Compound; Symmetry; System; Theory; Remark; Result; measured
Mg2ZnN2; I4/mmm; -; DFT (PBEsol); -; "lowest ω_opt(Γ) (< 0 if imaginary) 161.4 cm^-1; orientation-averaged phonon thermal conductivity at 300 K 16.88 W/mK; lattice thermal conductivity perpendicular to the c axis at 300 K 15.88 W/mK; lattice contribution to the c-axis thermal conductivity at 300 K 18.90 W/mK; Tr(κL)/3 at 300 K with zero isotopic mass variance 18.02 W/mK"; -
CoFeTiSi; F-43m; -; WC; -; net spin moment 0.25 μB/atom; saturation moment per atom = 0.3108 μB (magnetometry)
Si2GeSn; Cm; -1% uniaxial strain along [010]; GFN1-xTB (tight binding); -; "strain energy 0.475 meV per atom; uniaxial normal stress (compression negative) -0.721 GPa"; -
Cd2Rb2F4BrCl; I4mm; -; PBE0; -; theoretical energy band gap 5.37 eV; -
Mo3S2Se3Te; Cm; -; r²SCAN+D3(BJ); doubtful; me* 0.62 m_0; -
IBrCl2; P-1; external pressure of 8 GPa; MACE-MPA-0+D3(BJ) (machine-learned potential); without LO-TO splitting; highest optical phonon frequency at Γ 319 cm^-1; -
fcc Ru; -; -; DFT-LDA; -; electronic density of states near the Fermi level (within about 0.4 eV) 1.049 states/eV per atom; -
YAlO3; Imma; -; r2SCAN meta-GGA; -; me* 0.78 m_0; -
ZnS; P3m1; -1% biaxial strain parallel to (10-10); r2SCAN meta-GGA; -; "strain energy 1.744 meV per atom; half-trace of the in-plane stress tensor (compression negative) -1.434 GPa"; -
CsRb3H4Se4; P1; -1% uniaxial strain along [100]; HSE06 hybrid DFT; -; theoretical smallest valence-to-conduction band gap at the same k-point 3.637 eV; -
Ga5RhLa; P4/mmm; -; PBEsol+DMFT; -; "maximum long-time d-shell magnetic moment in the paramagnetic phase 0.031 Bohr magnetons; largest unscreened (instantaneous) d-shell local moment 1.164 Bohr magnetons; ratio of the quasiparticle effective mass to the band mass 1.016"; -
Sr4Cl3FAt4; I-42m; -; PET-MAD-S 1.6+D3(BJ) (machine-learned potential); -; "C44 14.42 GPa; Poisson's ratio (Voigt–Reuss–Hill average) 0.323"; -